DFT results

Q: What does GW (G0W0 from PBE) give for wurtzite AlAs in P63mc?
A: The theoretical band gap is 2.37 eV.
As measured, AlAs (zincblende, F-43m) has a band gap of 2.13 eV (300 K, indirect).

Q: What does LDA (VWN) give for Ga2AlAs3 in P3m1 (-2.25% biaxial strain in the (0001) plane)?
A: The theoretical band gap is 0.70 eV.

Task: estimate the r2SCAN meta-GGA result for MgCu2-type BaPt2.
Answer: theoretical band gap 0.00 eV

Q: What does HSE06 hybrid DFT give for potassium silver chromium oxide (K3AgCr2O8) in P-3m1?
A: The theoretical band gap is 3.64 eV.

Task: estimate the DFT (PBEsol) result for intermetallic Ag2In2Sn in Cm (biaxially strained by +2% in the (100) plane, cell otherwise fixed).
Answer: theoretical band gap 0.00 eV

Q: What does DFT (PBEsol) give for LiCdPO4 in Pnma (uniaxially strained by -1.5% along [100])?
A: The theoretical band gap is 3.34 eV.

Q: What does DFT-LDA give for yttrium cadmium indium oxide (YCd2InO5) in P63/mmc?
A: The theoretical band gap is 0.93 eV.

Task: estimate the PBE0 result for palladinite (PdO).
Answer: theoretical band gap 1.67 eV
Experiment gives PdO (P42/mmc) a band gap of 1.0 eV.

Task: estimate the DFT (PBE) result for Cd5Se2Te3 in R3m ([1-100]–[11-20] shear strain: +2.25%).
Answer: theoretical band gap 0.15 eV
Measurements on unstrained CdSe0.4Te0.6 (alloy) find a band gap of 1.32 eV (minimum of gap versus composition).

Q: What does PBEsol+SOC give for intermetallic ZrNb3 in Cmmm?
A: The theoretical band gap is 0.00 eV.
In the lab, Zr0.25Nb0.75 (alloy) shows a band gap of 0 eV (metallic, no gap).

Task: estimate the WC result for SiGe in R-3m.
Answer: theoretical band gap 0.41 eV
In experiments on Si0.5Ge0.5 (alloy, amorphous), the optical gap is 1.45 eV (film, hydrogenated a-Si,Ge:H, about 50 at.% Ge, glow discharge, Tauc plot).

Task: estimate the PW91 result for sodium gold selenide (NaAuSe) in P4/nmm.
Answer: theoretical band gap 0.00 eV

Q: What does HSE06@PBE give for zincblende ZnS (pressurized to 1.5 GPa)?
A: The theoretical band gap is 3.24 eV.
When ZnS (sphalerite, F-43m) at ambient pressure is measured, the band gap is 3.6 eV (at Γ).

Q: What does r2SCAN meta-GGA give for Cs2Se in P63/mmc (on the lattice of Cs2S)?
A: The theoretical band gap is 2.65 eV.

Q: What does WC give for magnesium zinc oxide (MgZnO2) in P3m1 (P3m1 configuration, 33% heteroatomic pairs)?
A: The theoretical band gap is 1.40 eV.
In the lab, MgZnO2 (alloy, P63mc) shows a band gap of 4.5 eV (film).

Q: What does DFT (PBE) give for indium gallium aluminum nitride (InGaAlN3) in Cm ((010)-plane biaxial strain: +1.2%)?
A: The theoretical band gap is 0.99 eV.

Task: estimate the DFT-LDA result for CsNaI2 in P-3m1 (on the lattice of CsInI2).
Answer: theoretical band gap 3.06 eV

Task: estimate the HSE06 hybrid DFT result for CuAl2O4 spinel.
Answer: theoretical band gap 0.00 eV

Q: What does HSE06@PBE give for LuTaO4 in P-4m2 (at 15 GPa)?
A: The theoretical band gap is 4.44 eV.

Q: What does B3LYP give for Cd3STe2 in I-4m2?
A: The theoretical band gap is 1.57 eV.

Task: estimate the rSCAN result for Te in Pm-3m (uniaxially strained by -1% along [110]).
Answer: theoretical band gap 0.00 eV
In experiments on unstrained Te (helical chains), the band gap is 0.33 eV.

Q: What does HSE06@PBE give for potassium niobium selenide (KNbSe3) in R3m?
A: The theoretical band gap is 1.05 eV.

Q: What does SCAN give for barium calcium tungsten oxide (BaCaW2O8) in I-4 (pressurized to 15 GPa)?
A: The theoretical band gap is 4.47 eV.

Task: estimate the AM05 result for CuAl2 in I4/mmm (+2.4% biaxial strain in the (001) plane, other dimensions held).
Answer: theoretical band gap 0.00 eV
Experimentally, unstrained CuAl2 (CuAl2 type, I4/mcm) has a band gap of 0 eV (a metal, no gap).